Calculated properties

Compound, Symmetry, System, Method, Remark, Result, measured
Al₅N₂PAs₂, #8, -, PET-OMat-S (machine-learned potential), -, G_Hill 56.45 GPa; Hill Young's modulus EH 141.9 GPa; VRH Poisson's ratio 0.257; empirically predicted hardness HV 8.524 GPa; longitudinal sound speed in the polycrystalline material 7.111 km/s; polycrystalline transverse sound velocity 4.068 km/s, -
ordered Al₀.₅Ga₁.₅Se₃, #1, in the unit cell of AlGa₃S₆, DFT-HSE06, -, theoretical direct band gap 2.098 eV, -
GaO (gallium monoxide), #44, "+1% strain along [010], no Poisson relaxation", revPBE0, -, theoretical electronic band gap 3.51 eV, -
Zr₃MoAu₂, #123, in the unit cell of Zr₃MoRh₂, DFT-HSE06, -, theoretical electronic band gap 0.00 eV, -
AlGe, #8, -, optB88-vdW, -, density of states N(E) averaged over approximately EF ± 0.2 eV 0.213 states/eV per atom; average Fermi velocity 10.04 10⁵ m/s, -
NaK₂Cl₃, #139, -, RPA@r2SCAN, -, formation enthalpy -2.18 eV per atom, -
LaNi₂Si, #166, -, rSCAN, "doubtful: the average over energy may be far from the value at the Fermi level itself, and can even change the other way", density of states N(E) averaged over approximately EF ± 0.2 eV 0.624 states/eV per atom, -
NbVO₅, #31, +0.8% biaxial strain parallel to (001), DFT-PBEsol, -, E_strain 0.879 meV/atom; average in-plane stress (tensile positive) 1.334 GPa, -
MoCu, #59, -, WC, -, density of states N(E) averaged over approximately EF ± 0.2 eV 0.633 states/eV per atom; average Fermi velocity 4.065 10⁵ m/s, -
double perovskite Ba₂ErBiO₆, -, -, MACE-MPA-0 (machine-learned potential), -, G_Hill 67.09 GPa; Hill Young's modulus EH 167.0 GPa; second-order elastic constant C11 229.3 GPa; second-order elastic constant C12 48.58 GPa; second-order elastic constant C44 54.89 GPa; VRH Poisson's ratio 0.244, -
BaLaAu₂Sn₂, #164, -, DFT-r2SCAN, -, formation enthalpy -0.87 eV per atom, -
AuZnIn₂, #194, -, DFT-HSE06, -, V/N 22.3 Å³/atom, -
Pb₃ZnSTe₃, #38, -, MS1, -, V/N 32.0 Å³/atom, -
SrCa₂Si, #123, in the unit cell of SrCa₂Ga, DFT (LDA), -, density of states N(E) averaged over approximately EF ± 0.2 eV 0.884 states/eV per atom; average Fermi velocity 3.400 10⁵ m/s, -
MgGaTlSe2Te2, C2, -, r2SCAN+SOC, -, V/N 31.0 Å³/atom, -
CaZnSn, P63mc, at 0.5 GPa, OFR2, -, V/N 22.7 Å³/atom, CaZnSn (P63mc) at ambient pressure: volume 23.86 Å³/atom (diffraction)
SrAg₆F₈, #148, -, DFT-HSE06, -, theoretical direct band gap 2.465 eV, -
Ag2SnSeSTe, Cc, -, SevenNet-0+D3(BJ) (machine-learned potential), -, polycrystalline transverse sound velocity 0.930 km/s; θD from the mean sound velocity 103.9 K, -
Li₂SnO₃ (lithium stannate), #36, -, DFT-r2SCAN, -, formation enthalpy -1.97 eV per atom, -
Al2PAs, P3m1, -, r2SCAN+SOC, -, V/N 21.7 Å³/atom, -
AgGaSe₂ (silver gallium selenide), #115, "+2.4% strain along [110], no Poisson relaxation", LAK, -, "E_strain 2.797 meV/atom; uniaxial stress (+ tensile, − compressive) 1.415 GPa", -
GaSb₂O₄Br, #123, -, DFT-r2SCAN, -, CBM effective mass 0.26 mₑ, -
Sr₂FeTaO₆, #225, -, PBEsol+U, not the ground state, largest on-site spin moment 4.404 μ_B, -
SrIrCoB2, I-4m2, -, HSE12s, -, lowest optical phonon frequency at Γ (imaginary shown as negative) 99.27 cm⁻¹, -
KVOBr3Cl, P1, -, TM, -, theoretical direct band gap 1.022 eV, -
LiInSeTe, R3m, -, vdW-DF-C09, -, theoretical direct band gap 0.920 eV, -
Mg₃Cu₃In, #166, in the unit cell of Mg₃Rh₃In, DFT-r2SCAN, -, ρ(300 K) 7.7 μΩ·cm, -
CsKSe, P4/nmm, -, MS-B86bl, -, CBM effective mass 0.32 mₑ, -
SrMgAgSn₂, #119, +3% strain applied along the [001] axis, DFT-r2SCAN, -, mean transverse strain ε_trans -0.762 %, -
Rb₂NaZrOF₅, #107, -, r2SCAN+D3(BJ)-ATM, without LO-TO splitting, highest-frequency Γ mode without LO–TO splitting 788 cm⁻¹, -
cinnabar (HgS), P3221, +1% biaxial strain in the (0001) plane, PBEsol on HSE06 bands + spin-orbit coupling, -, "mean mobility of electrons over crystal directions at 300 K 44.89 cm²/(V s); μn (∥ strain plane, avg., 300 K) 37.06 cm²/(V s); μe at 300 K (⊥ strained plane) 60.54 cm²/(V s)", "unstrained HgS (trigonal, P3121): electron mobility 45 cm²/(V s) (300 K, Hall mobility)"
CoCuSn2, I-4m2, -, DFT-r2SCAN, doubtful, lowest optical phonon frequency at Γ (imaginary shown as negative) 38.13 cm⁻¹, -